[SevenNet-l3i5 (machine-learned potential)] Ti2Al3 (space group C2/m) (remark: doubtful: it relaxed to a cell whose proportions differ from the given one's by over 8%): polycrystalline shear modulus in the Voigt-Reuss-Hill approximation = 36.19 GPa, E_VRH = 97.88 GPa, Poisson's ratio (Hill) = 0.352, longitudinal sound velocity vl (polycrystalline) = 6.572 km s⁻¹, polycrystalline transverse sound velocity = 3.138 km s⁻¹, ΘD (elastic) = 417.3 K
[r²SCAN] Ta2Nb7 (space group C2/m), +1% equibiaxial strain in (100): length of lattice vector a = 13.45 Å, lattice parameter b = 4.715 Å, lattice parameter c = 5.543 Å, mass per unit volume = 10.31 g/cc, average nearest-neighbor distance = 2.804 Å, minimum distance from Nb to its nearest neighbors = 2.780 Å
[GGA-PBEsol] Sr2AgHg (space group Amm2) (remark: without LO-TO splitting): highest-frequency Γ mode without LO–TO splitting = 118 cm⁻¹
[GGA-PBEsol] ScVO4 (space group Cmcm): bulk modulus K = 87 GPa [expt.: ScVO4 (zircon, I41/amd): bulk modulus 178 GPa (300 K, high-pressure powder XRD)]
[rVV10] ZrTiSnS6 (space group P3m1), uniaxial strain ∥ [11-20]: -2% (remark: without LO-TO splitting): highest-frequency Γ mode without LO–TO splitting = 354 cm⁻¹
[LAK] Mg2SeTe (space group R-3m), uniaxial strain ∥ [1-100]: +0.5%: energy relative to the unstrained structure = 0.165 meV per atom, tension-positive uniaxial stress = 0.464 GPa
[DFT-LDA] Mg4STe3 (space group R3m): average electron effective mass = 0.21 m₀
[SevenNet-0 (machine-learned potential)] NbO (space group Pm-3m): volume per atom = 12.9 Å^3/atom [expt.: volume 12.44 Å³/atom (diffraction)]
[DD-r2SCANH] MgCd2SbClI2 (space group Pm): calculated bandgap = 2.08 eV
[PET-MAD-S 1.6 (machine-learned potential)] FeB-type TiSi (space group Pnma): lowest optical phonon frequency at Γ (imaginary shown as negative) = 163.5 cm⁻¹
[GGA-PBEsol] Al3Pt (space group Pm-3m): calculated bandgap = 0.00 eV
[r²SCAN] PbS2 (space group I4/mcm): mass per unit volume = 6.304 g/cc, average nearest-neighbor distance = 2.418 Å, length of lattice vector a = 6.154 Å, lattice parameter c = 7.549 Å, mean nearest-neighbour (NN) separation for sulfur = 2.078 Å